compound & space group & system & theory & remark & result & observed \\
\hline
NiSiP$_2$ & P3m1, trigonal & Sn dopant on a Si site, with 11.1% tin & vdW-DF3-opt1 & - & average DOS within approximately ±0.4 eV of the Fermi level 0.377 states/eV per atom & - \\
Ba$_3$Sr$_2$CaO$_6$ & P-62m, hexagonal & - & LAK & doubtful: it includes the strain energy of another functional's geometry & BaSrO$_2$–BaCaO$_2$ mixing energy (P-6m2 endmembers as reference) 3.456 meV atom⁻¹ & - \\
Zr$_6$PdIn & I4/mmm, tetragonal & (100)-oriented surface, 6.6 Å thick & DFT-r2SCAN & - & calculated electronic band gap 0.00 eV & - \\
Ni2CuSn & Pmmm & - & HSEsol+SOC & - & calculated electronic band gap 0.00 eV & - \\
BaCu$_2$InSe$_3$S & Cm, monoclinic & - & DFT-r2SCAN & - & mean nearest-neighbour (NN) distance of sulfur for a coordination number of 3 2.426 Å; mean nearest-neighbour (NN) distance of selenium for a coordination number of 3 2.551 Å & - \\
AgCu$_3$ & P4/mmm, tetragonal & Zn dopant on an Ag site, with 25% zinc & DFT-r2SCAN & - & lattice constant a 2.663 Å; lattice parameter c 14.33 Å; mean distance between the dopant and its 12 nearest neighbours 2.668 Å; change in cell volume per atom -1.839 % & - \\
CaC2-type yttrium dicarbide & - & - & r²SCAN+rVV10 & - & atomic volume 13.8 Å3/atom & volume = 13.95 Å³/atom (diffraction) \\
Rb2PtH6 & Fm-3m & (110) surface, 11.9 Å film & DFT-PBEsol & - & E$_{vac}$ − E$_{VBM}$ 5.51 eV & - \\
GeSi$_7$ & Pmma, orthorhombic & neutral antisite Si on the Ge sublattice, supercell of 32 atoms, under silicon-rich conditions & DFT-r2SCAN & - & E$_{form}$ 0.03 eV & - \\
dihafnium silicide & P-62m, hexagonal & - & vdW-DF2 & doubtful: it includes the strain energy of another functional's geometry & E$_f$ -0.45 eV per atom & Hf2Si (I4/mcm): formation enthalpy = -188.3 kJ/mol \\
AlGaGe2S6 & P312 & - & BEEF-vdW & doubtful: it includes the strain energy of another functional's geometry & AlGeS$_3$–GaGeS$_3$ mixing energy (P-31m endmembers as reference) 1.117 meV atom⁻¹ & - \\
WMoSeTe$_3$ & Pmm2, orthorhombic & Sb dopant on a Te site (site 1 of 3), substitution level 1/12 & DFT-HSE06 & doubtful: it includes the strain energy of another functional's geometry & substitution energy 1.42 eV & - \\
Ta$_2$W$_3$C$_5$ & Amm2, orthorhombic & - & DFT-r2SCAN & - & average DOS within approximately ±0.4 eV of the Fermi level 0.482 states/eV per atom & - \\
BaAgCrTe$_3$ & P2$_1$/m, monoclinic & (010)-oriented surface, 8.5 Å thick & WC & - & maximum spin magnetic moment on a single atom 3.395 μ_B & - \\
Ag$_2$SnS$_2$Te & Cmc2$_1$, orthorhombic & - & DFT-HSE06 & - & E$_f$ -0.28 eV per atom & - \\
hexagonal Mn$_3$Ge & - & - & r²SCAN+rVV10 & - & average DOS within approximately ±0.4 eV of the Fermi level 0.629 states/eV per atom; electron spin polarization in an energy window around E$_F$ -23.02 %; maximum spin magnetic moment on a single atom 3.391 μ_B & ordered moment = 2.4 μB (D0_19, for Mn, 77 K, composition Mn3.4Ge) \\
Cd2ZnSSe2 & P3m1 & neutral H interstitial, 36-atom cell, from the pure elements & DFT-r2SCAN & - & E$_{form}$ 2.28 eV & - \\
FrMnSb & P4/nmm, tetragonal & P dopant on a Sb site, substitution level 1/8 & DFT-r2SCAN & - & lattice constant a 4.710 Å; lattice parameter c 9.497 Å; mean distance between the dopant and its 4 nearest neighbours 2.526 Å; change in cell volume per atom -2.182 % & - \\
Fe$_2$PtAu & P4/mmm, tetragonal & (110)-oriented surface, 7.6 Å thick & DFT-PBEsol & - & γ$_{surf}$ 2.05 J/m2 & - \\
ZrPd3Ge2 & Pmc21 & Na substituting for Zr, 1 in 4 & HSEsol & - & average DOS within approximately ±0.4 eV of the Fermi level 0.344 states/eV per atom & - \\
TaNb$_3$O$_8$ & Immm, orthorhombic & (001)-oriented surface, 3.5 Å thick & optPBE-vdW & - & work function Φ 5.63 eV & - \\
Na$_5$GaGe$_2$ & P2$_1$/m, monoclinic & (001)-oriented surface, 8.1 Å thick & HISS & - & E$_{vac}$ − E$_{VBM}$ 2.81 eV & - \\
Ba$_2$LaZrO$_6$ & C2/m, monoclinic & neutral O vacancy (3-fold site), 30-atom supercell & DFT-PBEsol & - & average DOS within approximately ±0.4 eV of the Fermi level 0.679 states/eV per atom & - \\
PdBiTe & P2$_1$3, cubic & (001)-oriented surface, 10.0 Å thick & DFT-PBEsol & - & work function Φ 4.34 eV & - \\
Ca$_6$Mg$_2$N & Fm-3m, cubic & - & DFT-r2SCAN & - & lattice constant a 10.32 Å & - \\
SrNi4O8 & R-3m & N substituting for Ni (site 1 of 2), 6.25% N & HSE12s & - & net spin magnetization integrated over the cell 7 μ_B & - \\
RbK2Cu3As2 & R-3m & Ge substituting for As, 1 in 8 & r²SCAN+D3(BJ)-ATM & - & calculated widest DOS gap near the Fermi level E$_F$ 0.888 eV; calculated E$_{LUMO}$ − E$_{HOMO}$ 0.000 eV & - \\
Ti$_2$V$_2$C$_3$N & R-3m, rhombohedral & - & DFT-PBEsol & without LO-TO splitting & highest Γ-point phonon frequency 726 1/cm & - \\
CdZn$_2$O$_3$ & P2$_1$, monoclinic & neutral Zn vacancy (site 1 of 2), 24-atom cell, chemical potentials of the pure elements & DFT (LDA) & - & E$_{form}$ 6.35 eV & - \\
Pt6Ni5Al & C2/m & (100) surface, 6.5 Å film & BEEF-vdW & - & net magnetization 0.40 μ_B/atom & - \\
HfRhPdSn & F-43m, cubic & - & DFT-r2SCAN & - & average DOS within approximately ±0.2 eV of the Fermi level 0.539 states/eV per atom; Fermi velocity averaged over the Fermi surface 4.151 10⁵ m/s & - \\
Ge$_{11}$C & C2, monoclinic & (100)-oriented surface, 8.1 Å thick & DFT-r2SCAN & - & calculated electronic band gap 0.00 eV & - \\